Calculated properties

formula; space group; system; experimental value; functional; calculated bandgap [eV]
cubic perovskite CaSnO3; Pm-3m; -; CaSnO3 (Pnma): optical gap 4.44 eV (at an unstated temperature); GW (G0W0@PBEsol); 3.42
CaCdSi2O6; C2/c, no. 15; using the CaZnSi2O6 cell parameters; -; PBE0@PBE; 6.61